* AuTaNbSb3 in I212121: PET-OMat-S (machine-learned potential) (remark: without LO-TO splitting) highest phonon wavenumber at q = 0 (without LO–TO splitting) 211 cm-1
* PbSi6CGe6 in R3m: r²SCAN (remark: doubtful) mean density of states in a window of roughly ±0.4 eV centred on EF 0.111 states/eV per atom
* Mg7S5SeTe in R3m: r²SCAN direction-averaged hole mass mh (harmonic mean) 0.482 m_e
* SnPb2STe2 in P-3m1: r²SCAN direction-averaged hole mass mh (harmonic mean) 0.106 m_e
* In6GaAlN8 in P3m1, +1.2% biaxial strain in the (0001) plane: GGA-PBEsol direction-averaged hole mass mh (harmonic mean) 0.133 m_e, energy relative to the unstrained structure 3.421 meV per atom, direction-averaged in-plane stress σip (positive for tension) 3.314 GPa
* AlBN2 in P-6m2: DFT-LDA average volume per atom 12 Å^3/atom
* ScPtAuCu in Pmmm: rMS-RPBEl formation energy per atom -0.6 eV per atom
* Fe7Si in I4/mmm: GGA-PBEsol mean density of states in a window of roughly ±0.2 eV centred on EF 0.940 states/eV per atom, spin polarization around the Fermi energy 23.61 %, shear modulus (VRH average) 105.0 GPa, VRH Young's modulus 270.2 GPa, C11 376.1 GPa, C12 74.56 GPa
* sodium manganese dioxide (NaMnO2) in P-1: PBE0 largest local spin magnetic moment μ_spin 3.720 μ_B; vs experiment: ordered moment 2.92 μB (for Mn, neutron powder diffraction)
* orthorhombic silver indium sulfide: MS2 (remark: doubtful: it includes the strain energy of another functional's geometry) formation energy per atom -0.4 eV per atom
* Tl4MnSnF12 in R-3m, at 6 GPa: LAK net spin moment 0.2 μB/atom
* C4Cl6Ge2O4Ru in P21/c: HSE06+D3 average volume per atom 23 Å^3/atom; vs experiment: volume 22.58 Å³/atom (diffraction)